Simulation summary

[LDA] ordered Na0.5Li0.5NbO3 [R3, rhombohedral]: ΔEf = -2.77 eV/atom
[LDA] TiSSe [R3m, rhombohedral]: mean carrier speed at the Fermi energy = 1.959 10⁵ m/s
[SevenNet-l3i5 (machine-learned potential)] NbVN2 [Pmm2, orthorhombic], biaxially strained by +1.6% in the (001) plane: total energy per atom referenced to zero strain = 8.304 meV per atom, average in-plane stress (σxx + σyy)/2 (tensile > 0) = 8.053 GPa
[PET-MAD-S 1.6 (machine-learned potential)] ordered Mg0.5Hg0.25Zn0.25O [P4mm, tetragonal]: mean atomic volume = 11.4 Å³/atom
[EAM (force field)] NiCu2Al2 [R3m, rhombohedral] (remark: doubtful: it relaxed to a cell whose proportions differ from the given one's by over 8%): elastic stiffness constant C44 = 23.40 GPa, isotropic Poisson ratio (VRH) = 0.358, polycrystalline longitudinal elastic wave velocity vl = 4.386 km/s, polycrystalline transverse sound velocity = 2.062 km/s, Debye temperature (elastic) = 288.9 K
[LDA] rutile SnO2, biaxially strained by +1% in the (001) plane: mean atomic volume = 12.1 Å³/atom [lab value: unstrained SnO2 (P42/mnm): volume = 11.92 Å³/atom (diffraction)]
[PBE+U] MgAu2CrF7 [Imma]: mean atomic volume = 14.6 Å³/atom
[PBE+D3(BJ)] ordered Sb2S1.5Se0.5Te, two-dimensional structure, uniaxial strain εyy = -1.2%, y in-plane and ⊥ shortest lattice vector (remark: doubtful): conduction band minimum below the vacuum level = 4.38 eV
[PBEsol] Li2HgGeO4 [C222_1, orthorhombic]: bulk modulus B0 = 69 GPa
[PBE] Ba2AgO6I [Fm-3m, cubic] (remark: doubtful): polycrystalline longitudinal elastic wave velocity vl = 4.482 km/s, polycrystalline transverse sound velocity = 2.151 km/s, Debye temperature (elastic) = 286.5 K
[PBEsol] ordered InGa0.5Al0.5Se3 [R3, rhombohedral], uniaxial strain ∥ [0001]: +2.25%: mean atomic volume = 23.3 Å³/atom
[EAM (force field)] WMo2 [P-3m1, trigonal], biaxially strained by -0.5% in the (0001) plane: total energy per atom referenced to zero strain = 1.224 meV per atom, average in-plane stress (σxx + σyy)/2 (tensile > 0) = -2.471 GPa
[PBE] BaCu2PCl [I4mm, tetragonal]: ΔEf = -0.82 eV/atom
[PBE] TiMoN2 [P-6m2, hexagonal] (remark: doubtful: it includes the strain energy of another functional's geometry): ΔEf = -0.99 eV/atom
[PET-OMat-S+D3(BJ) (machine-learned potential)] ordered Sc0.5Al0.5N [R-3m, rhombohedral]: ΔEf = -1.71 eV/atom
[r2SCAN] Al3As2Sb [P3m1], -1% biaxial strain in the (0001) plane (remark: doubtful): electron effective mass = 0.41 m_e
[PET-OMat-S (machine-learned potential)] CuBiF4 [R-3m, rhombohedral], P = 5 GPa: mean atomic volume = 13.7 Å³/atom
[HSE06@PBE] ZnLu2S4 [Fd-3m, cubic]: calculated minimum direct band gap = 1.649 eV [lab value: ZnLu2S4 (olivine type, Pnma): band gap = 3.7 eV]
[PBE] LaZnPO [P4/nmm], -0.5% biaxial strain in the (100) plane (remark: without LO-TO splitting): highest-frequency Γ mode without LO–TO splitting = 438 cm⁻¹
[RPBE] ordered Sn1.5Ge1.5N4 [C2, monoclinic]: calculated VBM–CBM gap = 0.64 eV
[TPSS] anti-CdCl2-type Cs2O, P = 6 GPa: calculated VBM–CBM gap = 2.21 eV [lab value: Cs2O (R-3m) at ambient pressure: band gap = 2.0 eV]
[PBEsol] ZrNiSi2 [Pmn2_1, orthorhombic], biaxially strained by +0.75% in the (100) plane: mean atomic volume = 14.2 Å³/atom
[PBEsol] CSiO4 [Cmmm]: electron effective mass = 0.44 m_e
[PBE] Ge5Si7 [P3m1, trigonal], -1.5% biaxial strain parallel to (10-10), zero out-of-plane strain: average nearest-neighbor distance = 2.375 angstrom, shortest Si–X distance (X in the first shell) = 2.352 angstrom, longest center-to-vertex distance in the Si coordination polyhedron = 2.406 angstrom